vaterite calcium carbonate (Ama2 model) / HSE / density 2.644 g/cm³ / mean distance to the nearest neighbour 1.498 Å / lattice constant a 8.477 Å / lattice constant b 6.499 Å / lattice constant c 4.563 Å / mean distance from the Ca site to its 6 nearest neighbours 2.393 Å; vs measured: a = 8.491, b = 6.391, c = 4.503 Å (diffraction, on the paper's own axes); CaCO3 (calcite, R-3c): density 2712 kg/m³
Ba2LaS3 [P-3m1] / r²SCAN / density 4.697 g/cm³ / mean distance to the nearest neighbour 3.065 Å / lattice constant a 4.362 Å / lattice constant c 10.94 Å / mean distance from the Ba site to its 6 nearest neighbours 3.175 Å
Nb2Co5Rh [I4/mmm] / r²SCAN / density 9.916 g/cm³ / mean distance to the nearest neighbour 2.581 Å / lattice constant a 5.184 Å / lattice constant c 7.270 Å / mean distance from Rh to its 12 nearest neighbours 2.585 Å / mean distance from Co to its 12 nearest neighbours 2.585 Å
Ag2MgGeTe4 [I-4] / GGA-PBEsol / density 5.506 g/cm³ / mean distance to the nearest neighbour 2.673 Å / lattice constant a 6.313 Å / lattice constant c 12.46 Å / mean distance from the Ag site to its 4 nearest neighbours 2.745 Å